Pd5CoGeSi2 in Amm2, No. 38 by PET-OMat-S (machine-learned potential) -> formation energy from the elements -0.55 eV atom⁻¹
B2 RuGa in Pm-3m by r2SCAN meta-GGA -> formation energy from the elements -0.32 eV atom⁻¹; vs experiment: formation enthalpy -70.8 kJ/mol (powder, high-temperature direct synthesis calorimetry)
PbCO4 in P4/nbm, No. 125 by MACE-MPA-0 (machine-learned potential) -> formation energy from the elements -0.99 eV atom⁻¹
MgPbO2 in P4mm, No. 99 by r²SCAN+rVV10 (remark: doubtful: it includes the strain energy of another functional's geometry) -> formation energy from the elements -1.89 eV atom⁻¹
Sn6C5Ge in P3m1 by rVV10 -> formation energy from the elements 0.76 eV atom⁻¹
NbSiC2 in P-4m2, No. 115 by DFT (PBEsol) -> formation energy from the elements 0.24 eV atom⁻¹
GaB3Sb4 in Amm2, No. 38 by PET-OMat-S (machine-learned potential) -> formation energy from the elements 0.39 eV atom⁻¹
Ag2PbAsI in P3m1 by DFT (PBE) -> formation energy from the elements -0.13 eV atom⁻¹
Pd4GeSi3 in R3 by DFT (PBE) -> formation energy from the elements -0.36 eV atom⁻¹
La2CuTiS6 in Fm-3m by SevenNet-0 (machine-learned potential) -> formation energy from the elements -1.32 eV atom⁻¹
IrTiSi2 in Pmn21 by DFT (PBEsol) (remark: doubtful: it includes the strain energy of another functional's geometry) -> formation energy from the elements -0.62 eV atom⁻¹
MnFe2Al in I4/mmm, No. 139 by rVV10 (remark: doubtful: it includes the strain energy of another functional's geometry) -> formation energy from the elements -0.22 eV atom⁻¹
Ba2SrO3 in P-3m1 by PW91 -> formation energy from the elements -2.59 eV atom⁻¹
Sr2PbTiO6 in P4/mmm by DFT (PBEsol) -> formation energy from the elements -2.45 eV atom⁻¹
Pb3HfTi2O9 in Cmmm, No. 65 by DFT (PBEsol) -> formation energy from the elements -2.47 eV atom⁻¹
Mn2ZnGe2O7 in P-421m, No. 113 by PBE+U -> formation energy from the elements -1.93 eV atom⁻¹
CdHgAsBr in R3m by DFT (PBE) -> formation energy from the elements -0.26 eV atom⁻¹
CuGeO2 in P4/nmm by MACE-MPA-0 (machine-learned potential) (remark: doubtful: it includes the strain energy of another functional's geometry) -> formation energy from the elements -0.87 eV atom⁻¹
HfTiO4 in C2/m by r2SCAN meta-GGA (remark: doubtful: it includes the strain energy of another functional's geometry) -> formation energy from the elements -3.51 eV atom⁻¹; vs experiment: HfTiO4 (orthorhombic alpha-PbO2 type, disordered, Pbcn): formation enthalpy -2034 kJ/mol (powder, 298 K, oxide-melt solution calorimetry with tabulated oxide enthalpies)
PdNi6AgIn4 in Pmm2, No. 25 by r2SCAN meta-GGA -> formation energy from the elements -0.02 eV atom⁻¹
YNi4Ga8 in I4/mmm, No. 139 by DFT (PBE) -> formation energy from the elements -0.43 eV atom⁻¹
CeCdCuO4 in I4mm, No. 107 by LAK (remark: doubtful: it includes the strain energy of another functional's geometry) -> formation energy from the elements -2.16 eV atom⁻¹
MgSnAs2 in P3m1, No. 156 by PET-OMAD-S (machine-learned potential) -> formation energy from the elements -0.22 eV atom⁻¹
PbGeSeTe in P4/mmm, No. 123 by r2SCAN meta-GGA -> formation energy from the elements -0.19 eV atom⁻¹